DFT results

Q: What does HSE06@PBE give for ZrSiC2 in R3m (-0.8% uniaxial strain along [0001])?
A: The calculated minimum direct band gap is 1.851 eV.

Task: estimate the DFT-PBEsol result for K2InBiI6 in Fm-3m (remark: doubtful: the gap is so narrow that the bands may be crossed or inverted).
Answer: calculated minimum direct band gap 0.049 eV

Measurements on unstrained NaSbTe2 (alloy, Fm-3m) find a band gap of 0.47 eV.
Task: estimate the HSE06@PBE result for NaSbTe2 in R-3m (+3.6% uniaxial strain along [0001]).
Answer: calculated minimum direct band gap 1.543 eV

Task: estimate the PBE0@PBE result for WMoSeTe3 in P3m1 (-1.2% biaxial strain in the (0001) plane).
Answer: calculated minimum direct band gap 2.040 eV

Task: estimate the PBE0 result for LuInGa2O6 in P-3m1 (on the lattice of ScInGa2O6).
Answer: calculated minimum direct band gap 4.842 eV

Task: estimate the PBE+D3(BJ) result for ZnSnO2 in P4mm.
Answer: calculated minimum direct band gap 1.836 eV

Experimentally, unstrained Si3N4 (γ, spinel, Fd-3m) has a band gap of 5.05 eV.
Q: What does DFT-PBEsol give for β-trisilicon tetranitride in P6_3/m (-0.8% biaxial strain in the (0001) plane)?
A: The calculated minimum direct band gap is 4.324 eV.

Task: estimate the RPBE result for Ag6Al5InO12 in P-31m.
Answer: calculated minimum direct band gap 1.483 eV